{"formula": "tetragonal PtSmSi(101) surface", "sg": "I41md", "xc": "r2SCAN meta-GGA", "surface energy [J/m2]": 1.5}
{"formula": "cubic MgLiSb", "sg": "F-43m", "xc": "r2SCAN+rVV10, harmonic", "top of the phonon spectrum by r2SCAN [cm⁻¹]": 358, "most imaginary phonon (negative, or 0 if there is none) by r2SCAN [cm⁻¹]": 0, "lowest optical phonon at Γ (negative if imaginary) by r2SCAN [cm⁻¹]": 222, "mean frequency of Sb's vibrations by r2SCAN [cm⁻¹]": 106, "root-mean-square displacement of Sb along one axis at 0 K by r2SCAN [Å]": 0.0397, "mean force constant of Sb by r2SCAN [N/m]": 100}
{"formula": "K4BeP2", "sg": "R-3m", "xc": "r2SCAN+rVV10", "volume [Å³/atom]": 32, "measured": "volume = 32.36 Å³/atom (diffraction)"}
{"formula": "rhombohedral K2MgC2O6", "sg": "R-3m", "xc": "r2SCAN meta-GGA", "volume [Å³/atom]": 12}
{"formula": "tetragonal HgTl2GeSe4", "sg": "I-42m", "xc": "r2SCAN, of the electrons alone", "birefringence": 0.200, "refractive index": 3.032}
{"formula": "beta-K2CO3", "sg": "C2/c", "xc": "HSE06, of the electrons alone, at long wavelengths", "birefringence": 0.117, "refractive index": 1.482, "measured": "K2CO3 (monoclinic): refractive index = 1.426 (at 589 nm, lower of two listed indices)"}
{"formula": "trigonal CdAgNaS2", "sg": "P3m1", "xc": "r2SCAN meta-GGA", "energy of formation [eV/atom]": -0.8}
{"formula": "tetragonal SrRbAs", "sg": "P4/nmm", "xc": "HSE06 hybrid DFT", "calculated least direct gap [eV]": 1.62, "calculated band gap with spin-orbit coupling [eV]": 1.45}
{"formula": "rhombohedral InNaO2", "sg": "R-3m", "xc": "r2SCAN meta-GGA", "density [g/cm³]": 5.70, "energy above competing phases [meV/atom]": -171, "cohesive energy [eV/atom]": 4.17}
{"formula": "KInSe2", "sg": "R-3m", "xc": "r2SCAN meta-GGA", "net moment [μB/atom]": 0.0}
{"formula": "orthorhombic PtErSi(210) surface", "sg": "Pnma", "xc": "r2SCAN meta-GGA", "work function [eV]": 3.9}
{"formula": "monoclinic NaSbSe2", "sg": "C2/c", "xc": "r2SCAN+rVV10", "density-of-states mass of the electrons [mₑ]": 1.53, "electron mass in the lightest direction [mₑ]": 0.17, "electron mass in the heaviest direction [mₑ]": 4.46, "electrons' distance to the next band at their edge [eV]": 0.02, "density-of-states mass of the holes [mₑ]": 0.33, "hole mass in the lightest direction [mₑ]": 0.19}